First-principles data

| formula | space group | system | method | result | experiment |
|---|---|---|---|---|---|
| MgI2O8 | C2/c | - | DFT (r2SCAN) | magnetization M 0.00 Bohr magnetons per atom | - |
| epsilon-iron(III) oxide | - | - | r2SCAN+U | formation energy per atom -1.67 eV atom⁻¹ | formation enthalpy = -797.9 kJ/mol (acid solution calorimetry) |
| CaMnTeO₆ | P6₃22, no. 182 | - | r2SCAN+U | magnetization M 0.00 Bohr magnetons per atom | - |
| tantalum borate (TaBO₄) | I4₁/a, no. 88 | - | hybrid DFT (HSE06) | calculated direct gap E_g^dir 4.92 eV | - |
| SrCuSeF | P4/nmm | - | DFT (r2SCAN) | theoretical density 5.70 g/cm3; formation energy with respect to competing phases -14 meV atom⁻¹; atomization energy per atom 4.53 eV atom⁻¹ | - |
| ZrOsSi | P6̄2m, no. 189 | no spin | DFT (r2SCAN) | atomic volume 15.9 Å³ per atom | - |
| CsNaSe | P4/nmm | - | r2SCAN+rVV10 | calculated electronic band gap 2.72 eV | - |
| Ti₂Re₃Cu₂ | I4/mmm, no. 139 | - | DFT (r2SCAN) | theoretical density 13.17 g/cm3; atomization energy per atom 5.87 eV atom⁻¹; D(E_F) 0.60 per eV per atom | - |
| BaCaSb | Pnma, no. 62 | - | r2SCAN+rVV10 | atomic volume 36.5 Å³ per atom | - |
| KFe₃O₄ | I4̄2d, no. 122 | - | r2SCAN+U | calculated electronic band gap 2.59 eV | - |
| KNbSe₂ | P6₃/mmc, no. 194 | - | DFT-PBE | theoretical density 5.18 g/cm3; formation energy with respect to competing phases 34 meV atom⁻¹; atomization energy per atom 4.27 eV atom⁻¹ | - |
| Pr2NiPtO6 | P21/c | - | DFT (r2SCAN) | formation energy per atom -2.32 eV atom⁻¹ | - |